DFT results

When tantalum zirconium vanadium nitride (Ta3ZrVN5) (P3m1, No. 156) (same cell size and shape as Ta3NbVN5) is calculated with HSE06, the near-Fermi-level density of states (DOS, window half-width ≈ 0.2 eV) is 0.147 states/eV per atom.

When titanium ditelluride (P63mc, No. 186) (under biaxial strain of +4.5% in the (0001) plane) is calculated with LDA, the near-Fermi-level density of states (DOS, window half-width ≈ 0.2 eV) is 0.543 states/eV per atom, the E_strain is 29.95 meV atom⁻¹ and the direction-averaged in-plane stress σip (positive for tension) is 3.841 GPa.

We ran MACE-MPA-0 (machine-learned potential) on sodium magnesium aluminum sulfide (NaMg2AlS4) (I-42m, No. 121) and found that its frequency of the lowest Γ-point optical mode (negative values denote imaginary frequencies) is 111.6 1/cm.

We ran PBEsol on ordered AlP0.2As0.2Sb0.6 (R3m, No. 160) (remark: without LO-TO splitting) and found that its highest optical phonon frequency at Γ is 420 1/cm.

When ordered PbSnS1.5Se0.5 (R3m, No. 160) is calculated with HSE06, the average volume per atom is 26 A^3/atom.

When ordered Mo0.5W0.5O3 (P4/n, No. 85) is calculated with B3PW91 (remark: doubtful: it includes the strain energy of another functional's geometry), the E_mix (ref. WO3 and MoO3, both P4/ncc) is 6.878 meV atom⁻¹.

We ran HSE06 on Ag3TlBi2O6 (C2/m) (remark: doubtful: the cell and its end members may not have kept one structure) and found that its E_mix (ref. AgTlO2 and AgBiO2, both R-3m) is -14.95 meV atom⁻¹.

We ran revPBE0 on beta-strontium bromide and found that its calculated lowest direct band-gap energy E_dir is 6.533 eV.

We ran PBEsol on TiNb2Mo3 intermetallic (Cmm2, No. 35) (under biaxial strain of +2.4% in the (100) plane) and found that its average volume per atom is 17 A^3/atom.

We ran HISS on W2SiC (Imm2) and found that its average volume per atom is 12 A^3/atom.

When A15 V3Au (under biaxial strain of +1.2% in the (001) plane) is calculated with PBEsol (remark: doubtful: the average over energy may be far from the value at the Fermi level itself, and can even change the other way), the near-Fermi-level density of states (DOS, window half-width ≈ 0.2 eV) is 1.770 states/eV per atom.

We ran PBEsol on strontium tin telluride (SrSn2Te3) (P-3m1, No. 164) and found that its calculated lowest direct band-gap energy E_dir is 0.584 eV.

We ran HSE12s on SrZnSi2N4 (I-4, No. 82) (same cell size and shape as CaZnSi2N4) and found that its calculated lowest direct band-gap energy E_dir is 4.001 eV.

When strontium hafnium telluride (Sr2HfTe4) (Pbam, No. 55) is calculated with r²SCAN, the average volume per atom is 35 A^3/atom.

When In6P2As3Sb (P-4m2, No. 115) is calculated with PET-OMAD-S+D3(BJ) (machine-learned potential), the GH is 24.33 GPa, the isotropic Young's modulus in the Voigt–Reuss–Hill (VRH) scheme is 64.20 GPa, the stiffness matrix element C11 is 96.93 GPa, the stiffness matrix element C12 is 31.00 GPa, the stiffness matrix element C13 is 49.28 GPa and the stiffness matrix element C33 is 79.81 GPa.

When Ga3AlP3N (Pmm2, No. 25) is calculated with MACE-MPA-0 (machine-learned potential), the maximum zone-centre vibrational frequency of the computational cell is 477.5 1/cm.

When In2Al4P3Sb3 (P3m1, No. 156) (under biaxial strain of -3% in the (11-20) plane) is calculated with PBEsol, the frequency of the lowest Γ-point optical mode (negative values denote imaginary frequencies) is 20.91 1/cm.

When ruthenium germanide (RuGe) (P6/mmm, No. 191) (same cell size and shape as FeGe) is calculated with HSE06, the calculated Eg is 0.0 eV. In the lab, unstrained RuGe (B20 cubic, P213) shows a band gap of 0.15 eV (ceramic, electrical resistivity).

When copper magnesium aluminum sulfide (CuMg2AlS4) (I-42m, No. 121) is calculated with r2SCAN+D3(BJ)-ATM, the maximum zone-centre vibrational frequency of the computational cell is 431.4 1/cm.

When NbAg2Au (I4/mmm) is calculated with PBEsol, the near-Fermi-level density of states (DOS, window half-width ≈ 0.2 eV) is 0.527 states/eV per atom, the average electron speed at the Fermi level is 3.708 10⁵ m/s, the GH is 45.98 GPa, the isotropic Young's modulus in the Voigt–Reuss–Hill (VRH) scheme is 126.4 GPa, the stiffness matrix element C11 is 228.0 GPa and the stiffness matrix element C12 is 116.0 GPa.

When barium bismuth niobium oxide (Ba2BiNbO6) (C2/m, No. 12) (ε_[001] = +1.6%, uniaxial) is calculated with GW (G0W0@r2SCAN), the calculated lowest direct band-gap energy E_dir is 2.946 eV. When Ba2BiNbO6 (double perovskite, R-3) is measured, the smallest direct gap is 3.24 eV (film, UV-vis transmission and reflection).

When Ge11C (P3m1, No. 156) is calculated with r2SCAN+SOC, the calculated Eg is 0.0 eV.

We ran r2SCAN+rVV10 on Co2ZrGe2 (I4/mmm) (-0.8% biaxial strain in the (110) plane) and found that its average volume per atom is 14 A^3/atom.

When Ba2Al7Sn intermetallic (P-4m2, No. 115) is calculated with r2SCAN+SOC, the near-Fermi-level density of states (DOS, window half-width ≈ 0.2 eV) is 0.232 states/eV per atom.

When AgNCO (Cmcm, No. 63) (under biaxial strain of +1% in the (100) plane) is calculated with r2SCAN+D3(BJ), the calculated Eg is 2.3 eV. In the lab, unstrained AgNCO (Cmcm) shows an optical gap of 4.0 eV (optical).

We ran PET-OMat-S (machine-learned potential) on Al3BN2Sb2 (Cm) and found that its average volume per atom is 16 A^3/atom.

We ran PBEsol on SnTi2Se6 (R-3) and found that its near-Fermi-level density of states (DOS, window half-width ≈ 0.2 eV) is 0.376 states/eV per atom.

We ran r²SCAN on CaAs2 (P21/m) (remark: doubtful: differences from other cells or methods may come from unequal k-meshes, smearings or other settings) and found that its GH is 32.24 GPa and its isotropic Young's modulus in the Voigt–Reuss–Hill (VRH) scheme is 79.82 GPa.

When B1 tantalum carbide (ε_[111] = -1.5%, uniaxial) is calculated with r²SCAN, the average volume per atom is 11 A^3/atom. In experiments on unstrained TaC (Fm-3m), the volume is 11.04 Å³/atom (diffraction).

We ran DD-PBE0 on ZnGaPO (Pca21, No. 29) and found that its calculated Eg is 1.9 eV.

When AgGeNS (C2/c, No. 15) is calculated with WC (remark: doubtful: it includes the strain energy of another functional's geometry), the formation enthalpy is 0.2 eV/atom.

We ran PET-OMat-S (machine-learned potential) on BaSrPdAg (F-43m) and found that its GH is 13.53 GPa, its isotropic Young's modulus in the Voigt–Reuss–Hill (VRH) scheme is 35.51 GPa, its stiffness matrix element C11 is 53.86 GPa, its stiffness matrix element C12 is 20.43 GPa, its stiffness matrix element C44 is 11.74 GPa and its Poisson's ratio νH in the Hill approximation is 0.312.